Calculated properties

A two-dimensional crystal of Y2GeCl2 (No. 164) (1 layer) was studied in LDA (VWN) (remark: doubtful: the gap is so narrow that the bands may be crossed or inverted), where its calculated bandgap energy equals 0.1 eV. A Cd atom occupying an Al lattice site in aluminum niobate (No. 109) (1 in 6) was studied in r2SCAN, where its calculated largest energy gap near the Fermi level equals 2.254 eV and its calculated HOMO-LUMO energy gap ΔEHL equals 0.481 eV. ordered Mg0.4Cd0.4Hg0.2S (No. 8) was studied in PBEsol+D3(BJ), where its calculated minimum direct band gap equals 1.241 eV. The (101) surface of MgSc4Al5 (P4/mmm) (12.5 Å film) was studied in SOGGA (remark: doubtful: it includes the strain energy of another functional's geometry), where its E_surf equals 1.6 J/m^2. the NbW2Mo (110) surface (No. 216) (9.0 Å film) was studied in TASK (remark: doubtful), where its density of states within about 0.2 eV of the Fermi energy equals 0.568 states/eV per atom. the Ti8Ir2Ga (110) surface (No. 12) (8.2 Å film) was studied in HSE06, where its density of states within about 0.2 eV of the Fermi energy equals 0.531 states/eV per atom. Within HSE06, the (10-10) surface of AuCrTe2 (R-3m) (4.6 Å film) is found to have a density of states within about 0.2 eV of the Fermi energy of 0.228 states/eV per atom, a spin polarization ratio near the Fermi energy of 83.05 % and a maximum spin magnetic moment on a single atom of 4.051 Bohr magnetons. Within r2SCAN, a (100) film of MgRuGa (about 10 Å thick (on the ordered crystal's own axes), with Zn for the outermost Ga) is found to have an E_vac − EF of 4.3 eV. Within PET-MAD-S 1.6 (machine-learned potential), a neutral P vacancy (3-fold site) in TaRhP (P31m) (27-atom cell, from the pure elements) is found to have a defect formation energy of 3.5 eV. An Au atom occupying a Pd lattice site (site 2 of 2) in BaPd3Ge (No. 74) (1 in 18) was studied in PBEsol, where its ΔE_sub equals 0.2 eV. the CaAg2Sn (100) surface (No. 59) (12.2 Å film) was studied in HSE06 (remark: doubtful: it includes the strain energy of another functional's geometry), where its E_surf equals 0.7 J/m^2. A Nb atom occupying a Ti lattice site in B2 TiRu (No. 221) (1 in 16) was studied in SevenNet-l3i5 (machine-learned potential), where its ΔE_sub equals 1.3 eV. Within r2SCAN, a neutral Y monovacancy (next to 2 Al and 6 Zn) in Y4Zn3Al (No. 47) (32-atom cell) is found to have a density of states within about 0.4 eV of the Fermi energy of 0.700 states/eV per atom. Within HSE06, Ba2AgCu (No. 11) (remark: doubtful: it includes the strain energy of another functional's geometry) is found to have an E_form of -0.1 eV per atom. Within HSE06, the ScHfRuCo (110) surface (No. 99) (8.9 Å film) (remark: doubtful) is found to have an E_vac − EF of 4.2 eV. Within HSE06, a neutral Si vacancy (next to 2 Ge, 1 Si and 1 Sn) in Sn5Ge2Si5 (P1) (24-atom cell, from the pure elements) (remark: doubtful: it includes the strain energy of another functional's geometry) is found to have a defect formation energy of 1.5 eV. Within HSE06, PdNb2Se6 (No. 12) (remark: doubtful: it includes the strain energy of another functional's geometry) is found to have an E_form of -0.8 eV per atom. Within LDA, the Mg8La (110) surface (No. 139) (13.6 Å film) (remark: doubtful: it includes the strain energy of another functional's geometry) is found to have an E_surf of 0.8 J/m^2. Within HSE06, the La4N2O (11-20) surface (No. 166) (5.4 Å film) is found to have a calculated bandgap energy of 0.0 eV. Within r2SCAN, Co substituting for Al in Y3AlN (Pm-3m) (1 in 7) is found to have a ΔE_sub of 1.9 eV. Within PBEsol+D3(BJ), the calcium squarate (110) surface (No. 141) (4.9 Å film) (remark: doubtful: it includes the strain energy of another functional's geometry) is found to have an E_surf of 0.6 J/m^2. Within HSE06, a Bi atom occupying a Ge lattice site (5-fold site) in ZrNi2Ge3 (No. 139) (1 in 12) is found to have a density of states within about 0.4 eV of the Fermi energy of 0.297 states/eV per atom. the MgAg2TeSe4 (110) surface (No. 74) (13.9 Å film) was studied in BLYP, where its density of states within about 0.2 eV of the Fermi energy equals 0.409 states/eV per atom. Within PET-OMAD-S (machine-learned potential), Cu2SiSSe2 (No. 36) is found to have a Voigt–Reuss–Hill shear modulus of 31.17 GPa, a VRH-averaged elastic modulus E of 82.41 GPa, an isotropic Poisson ratio (VRH) of 0.322, a polycrystalline longitudinal sound velocity of 4.864 km/s, an aggregate shear-wave velocity VS of 2.493 km/s and a θD from elastic constants of 311.3 K. Within r2SCAN, a neutral Pd monovacancy (8-fold site) in Ca2ScPd3As4 (No. 115) (40-atom cell) is found to have a density of states within about 0.4 eV of the Fermi energy of 0.386 states/eV per atom. Within HSE06, Pd5Ag4 (No. 139) is found to have a calculated bandgap energy of 0.0 eV. Within rVV10, MoSSe (No. 58) is found to have a calculated largest energy gap near the Fermi level of 0.774 eV and a calculated HOMO-LUMO energy gap ΔEHL of 0.774 eV. Measurements on MoSSe (Janus 1H monolayer, P3m1) find an optical gap of 1.75 eV (monolayer, 77 K, photoluminescence). Within HSE06, the ordered Ta0.5Nb1.5C (010) surface (No. 31) (10.9 Å film) is found to have a density of states within about 0.2 eV of the Fermi energy of 0.330 states/eV per atom. Within PET-OMat-S (machine-learned potential), the AuZn4Ga (110) surface (No. 123) (9.7 Å film) is found to have an E_surf of 0.4 J/m^2. the magnesium silicide (10-10) surface (No. 189) (12.2 Å film) was studied in mTASK, where its density of states within about 0.2 eV of the Fermi energy equals 0.139 states/eV per atom. Within PBEsol, the (11-20) surface of Zr4SnC2Sb (P-6m2) (8.4 Å film) is found to have an E_vac − EF of 3.7 eV. Within PBEsol, a P atom occupying a S lattice site (site 1 of 3) in Cd2Zn4S3Se3 (No. 156) (1 in 12) is found to have a ΔE_sub of 1.8 eV.